| Crystal | Symmetry | System | experiment | Functional | Remark | Result |
|---|---|---|---|---|---|---|
| CdMnO3 | I4/mcm, No. 140 | - | - | TPSS | not the ground state; doubtful: the gap is so narrow that the bands may be crossed or inverted | theoretical band gap 0.03 eV |
| C2H6Zn | P21/c, No. 14 | at 6 gigapascals | - | evGW@r2SCAN | - | theoretical band gap 6.43 eV |
| Al2SeS | - | sheet, on the lattice of Ga2SeS | - | GLLB-SC | - | harmonic average of the effective mass of holes over crystal directions 2.950 m₀ |
| In2Ga2AsSb3 | R-3m, No. 166 | -0.75% [0001] uniaxial strain | - | DFT-PBEsol | - | strain energy 0.090 meV per atom; longitudinal stress in uniaxial tension (+) or compression (−) -0.227 GPa |
| fct CoPt | - | under uniaxial strain of +1% in the [001] direction, other dimensions fixed | unstrained CoPt (P4/mmm): net moment = 1.2 μB/atom | DFT-r2SCAN | - | magnetic moment per atom 1.22 μB per atom |
| Ni7Co | R-3m, No. 166 | at the lattice parameters of Mn7Co | - | HISS | doubtful: the cell isn't fully relaxed | magnetic moment per atom 1.18 μB per atom |
| Cu4Cd2HfSnS8 | Amm2, No. 38 | -1.6% [100] uniaxial strain | - | DFT-PBEsol | - | volume per atom 20.6 Å^3/atom |
| Cu2ZnCdGa2S6 | P1, No. 1 | biaxial ε∥ = +1.2%, (001) plane | - | r2SCAN+D3(BJ) | - | harmonic average of the effective mass of holes over crystal directions 0.488 m₀; strain energy 2.746 meV per atom; mean in-plane stress (negative in compression) 1.857 GPa |
| CaLaGa4 | F-43m, No. 216 | - | - | MACE-MPA-0 (machine-learned potential) | - | formation energy -0.52 eV atom⁻¹ |
| MgLa2SiS6 | R-3 | - | - | DFT-r2SCAN | - | Debye temperature ΘD from the average sound velocity 263.1 K |
| VSnS2Se2 | P-3m1, No. 164 | - | - | rev-vdW-DF2+SOC | - | magnetic moment per atom 0.17 μB per atom |
| Ga6SeTe8 | P3m1, No. 156 | - | - | DFT-HSE06 | - | theoretical band gap 0.00 eV |
| Cd3ZnS4 | C2/m, No. 12 | - | - | DFT-r2SCAN | - | ⟨d⟩ from the S site to its 6 NNs 2.685 angstrom |
| SrIn | Pm-3m, No. 221 | - | - | DFT-HSE06 | - | aggregate compressional wave velocity VP 3.272 km/s; transverse acoustic velocity vT in polycrystalline form 1.906 km/s; Debye temperature ΘD from the average sound velocity 195.2 K |
| W3Ti2Si2C7 | R3m, No. 160 | under uniaxial strain of +2% in the [0001] direction, other dimensions fixed | - | DFT-r2SCAN | - | ⟨dNN⟩ 1.981 angstrom; shortest Ti nearest-neighbour distance 1.992 angstrom; distance from titanium to the furthest atom in its first coordination sphere 2.195 angstrom |
| AgC4N3 | Ima2, No. 46 | - | - | HSE06+BSE | - | ground-state direct-exciton binding energy 1.706 eV; lowest bright exciton energy 4.021 eV; real part of the complex refractive index at 589 nm with excitonic effects 2.082 |